Computed values

Calculations on tetragonal BeGeSb2 (space group I-42d, #122) with r2SCAN+rVV10 yield a mean atomic volume of 25 Å^3/atom.
With r2SCAN+rVV10, we obtain for orthorhombic CsCeCdSe3 (space group Cmcm, #63) a mean atomic volume of 33 Å^3/atom. Experiment gives CsCeCdSe3 (Cmcm) a volume of 32.91 Å³/atom (153 K, diffraction).
With r2SCAN+rVV10, we obtain for monoclinic AgNpCl6 (space group C2/m, #12) a mean atomic volume of 27 Å^3/atom.
With r²SCAN, we obtain for orthorhombic NaCdAlF6 (space group Pnma, #62) a mean atomic volume of 12 Å^3/atom. When NaCdAlF6 (Pnma) is measured, the volume is 12.52 Å³/atom (diffraction).
With r²SCAN, we obtain for monoclinic Ba3As2P4O16 (space group C2/c, #15) a mean atomic volume of 15 Å^3/atom.
Calculations on monoclinic Ba6Rh2Au (space group C2/m, #12) with r²SCAN yield a mean atomic volume of 44 Å^3/atom.
Calculations on orthorhombic Y3Sc3IrGe2 (space group Amm2, #38) with r²SCAN yield a mean atomic volume of 23 Å^3/atom.
Calculations on trigonal Mn13FeSi2O22 (space group P-3m1, #164) with r2SCAN+U yield a mean atomic volume of 11 Å^3/atom.
Calculations on Ba5In6 (space group P-6m2) with r²SCAN yield a mean atomic volume of 37 Å^3/atom.
With r²SCAN, we obtain for hexagonal Hf3Rh2CuAl3 (space group P-62m, #189) a mean atomic volume of 17 Å^3/atom.
With r2SCAN+rVV10, we obtain for hexagonal PdIn6Bi2 (space group P-62m, #189) a mean atomic volume of 26 Å^3/atom.
Calculations on monoclinic lithium magnesium alanate (LiMgAl3H12) (space group P21/c, #14) with r²SCAN yield a mean atomic volume of 12 Å^3/atom.
Calculations on monoclinic YbPu(PO4)2 (space group C2, #5) with r²SCAN yield a mean atomic volume of 12 Å^3/atom.
With r2SCAN+U, we obtain for monoclinic Sr6Ca2Co3Fe5O24 (space group P2, #3) a mean atomic volume of 11 Å^3/atom.
Calculations on monoclinic TlEu(SO4)2 (space group P2/c, #13) with r²SCAN yield a mean atomic volume of 15 Å^3/atom.
Calculations on hexagonal Na6MoAs4 (space group P63mc, #186) with r2SCAN+rVV10 yield a mean atomic volume of 25 Å^3/atom.
With r²SCAN, we obtain for BaAgAl2Sn (space group I4mm) a mean atomic volume of 25 Å^3/atom.
Calculations on TmCo2Ge2 (space group I4/mmm) with r²SCAN yield a mean atomic volume of 15 Å^3/atom.
Calculations on LiAg2AlF6 (space group Fm-3m) with r²SCAN yield a mean atomic volume of 11 Å^3/atom.
With r²SCAN, we obtain for monoclinic La2RhGe2 (space group C2/m, #12) a mean atomic volume of 24 Å^3/atom.
With r²SCAN, we obtain for hexagonal NbNiIr (space group P63/mmc, #194) a mean atomic volume of 14 Å^3/atom.
With r²SCAN, we obtain for Au3ZnGa (space group P21/m) a mean atomic volume of 17 Å^3/atom.
With r²SCAN, we obtain for monoclinic La3YMg2 (space group P2/m, #10) a mean atomic volume of 33 Å^3/atom.
Calculations on trigonal KTlBaCl6 (space group P-31c, #163) with r2SCAN+rVV10 yield a mean atomic volume of 32 Å^3/atom.